Computed values

When Hg2GeSe (P-3m1) is calculated with GGA-PBEsol, the magnetization M is 0.00 μB per atom.
We ran r²SCAN, from the optical spectrum on tetragonal BaNi2Sb2 (I4/mmm) and found that its free-carrier plasma energy is 4.07 eV.
We ran r²SCAN on PdPtGa (Pnma) and found that its calculated bandgap energy is 0.00 eV.
We ran r²SCAN, of the electrons alone on cubic Rb3AgO (Pm-3m) and found that its optical refractive index is 2.329 and its birefringence δ is 0.000.
When rhombohedral Ti6C3O4 (R-3m) (wavelength: 633, thickness: 10) is calculated with r²SCAN+rVV10, the minimum ħω_p over polarizations is 0.45 eV, the transparency bandwidth above the lowest plasmon energy is 0.00 eV, the reflectance at 633 nm is 26 %, the Q_LSP (−ε′/ε″) at 633 nm is 0.00, the CIELAB L* is 63 and the colour coordinate a* is -5.
When cubic ZrPtSi (F-43m) is calculated with PBEsol, quasi-harmonic to first order, the average linear thermal expansion coefficient at 300 K (PBEsol) is 6.4 10⁻⁶/K, the DFT-PBEsol average linear TEC in the range 300–1000 K is 6.9 10⁻⁶/K and the average Grüneisen parameter at 300 K (PBEsol) is 1.58.
We ran r²SCAN on hexagonal CaC6 (P6/mmm) and found that its mean atomic volume is 10.4 A^3/atom.
When cubic SrLaAuPb (F-43m) is calculated with r²SCAN+rVV10, the magnetization M is 0.00 μB per atom.
We ran HSE on Cu3ScSe3 (R-3) and found that its E_form is -0.86 eV/atom.
When tetragonal Ca3PbSn2 (P4/mmm) is calculated with r²SCAN, the energy width of the hyperbolic regime is 0.21 eV, the chroma C* is 20, the CIELAB L* is 80, the colour coordinate a* is 5, the b* (yellowness/blueness) is 19 and the minimum ħω_p over polarizations is 2.47 eV.
When K2PtCl6-type rubidium hexachlorotellurate is calculated with HSE, the calculated bandgap energy is 3.21 eV. Experimentally, Rb2TeCl6 (Fm-3m) has an optical gap of 2.38 eV (300 K, diffuse reflectance).
When monoclinic NbOF2 (C2) is calculated with r²SCAN, the theoretical density is 4.54 g/cc, the energy relative to competing phases is 154 meV/atom and the cohesive energy per atom is 5.74 eV/atom.
We ran r²SCAN, of the electrons alone, at long wavelengths on chalcopyrite ZnSnP2 (I-42d) and found that its optical refractive index is 3.250 and its birefringence δ is 0.004.
When hexagonal MgRh6P4 (P-6m2) is calculated with r²SCAN+rVV10, the mean atomic volume is 13.6 A^3/atom. Measurements on it find a volume of 13.69 Å³/atom (diffraction).
When rhombohedral HfNF (R-3m) is calculated with r²SCAN+rVV10, the E_form is -2.86 eV/atom.
When tetragonal BaSr3H4I4 (P4mm) is calculated with r²SCAN+rVV10, the mean atomic volume is 26.1 A^3/atom.
When monoclinic PdOsAs2Se2 (P21) is calculated with HSE, the calculated minimum direct energy gap is 0.98 eV.
When rhombohedral CsYTe2 (R-3m) is calculated with r²SCAN+rVV10, the theoretical density is 5.08 g/cc, the energy relative to competing phases is 10 meV/atom and the cohesive energy per atom is 4.20 eV/atom.
We ran r²SCAN+D4 on triclinic As3PS6 (P1) and found that its mean atomic volume is 24.2 A^3/atom.
When rhombohedral Ti2CCl2 (R-3m) is calculated with r²SCAN+rVV10, the E_form is -1.66 eV/atom.
When tetragonal YTiGe (P4/nmm) is calculated with r²SCAN, for the best-conducting or the mean polarisation, the lowest plasmon excitation energy (polarization-averaged or polarized along the best-conducting direction) is 15.46 eV.
When NaTl3F4 (R-3m) is calculated with GGA-PBE, the E_form is -1.91 eV/atom.
We ran r²SCAN on NaPF6 (R-3) and found that its mean atomic volume is 11.3 A^3/atom. Measurements on NaPF6 (Fm-3m) find a volume of 13.79 Å³/atom (diffraction).
When rhombohedral Ti2Te3 (R3m) is calculated with r²SCAN+D4 (remark: the magnetic order is undecided), the magnetization M is 0.40 μB per atom.
When orthorhombic ScMo2GaB4 (Pmmm) is calculated with r²SCAN, the theoretical density is 6.90 g/cc, the energy relative to competing phases is 149 meV/atom, the cohesive energy per atom is 5.88 eV/atom and the density of states at the Fermi energy is 0.50 per eV per atom.
We ran PBEsol, at 300 K with vibrations on hexagonal ZrNb2GeC2 (P63/mmc) and found that its vibrationally corrected PBEsol equilibrium volume at 300 K is 13.70 A^3/atom.
When monoclinic BaTaVO6 (Pc) is calculated with r²SCAN, for one domain at 0 K, the magnitude of the longitudinal piezoelectric coefficient d_33 along c is 4.4 pC/N.
We ran r²SCAN+D4 on monoclinic YAsS (C2/m) and found that its magnetization M is 0.00 μB per atom.
We ran r²SCAN on L12 Pd3Sn and found that its current spin polarisation (positive for majority spin) is 0.0 %, its minimum plasma energy ħω_p over all directions is 2.21 eV, its ω_p (maximum over directions) is 2.21 eV, its ρλ is 45.9 10⁻¹⁶ Ω m², its best-axis ρλ product is 45.9 10⁻¹⁶ Ω m² and its product of bulk resistivity and mean free path along the least favourable axis is 45.9 10⁻¹⁶ Ω m².
When tetragonal HfSiS (P4/nmm) is calculated with isotropic Eliashberg theory in PBEsol, the superconducting critical temperature T_c from the isotropic Eliashberg equations is 0.0 K.
When rhombohedral BaAu4Sb2 (R-3m) is calculated with r²SCAN, the theoretical density is 11.21 g/cc, the energy relative to competing phases is 86 meV/atom, the cohesive energy per atom is 3.37 eV/atom and the density of states at the Fermi energy is 0.22 per eV per atom.
When trigonal Ba4MoO4(PO4)2 (P-3m1) is calculated with r²SCAN, the magnetization M is 0.00 μB per atom.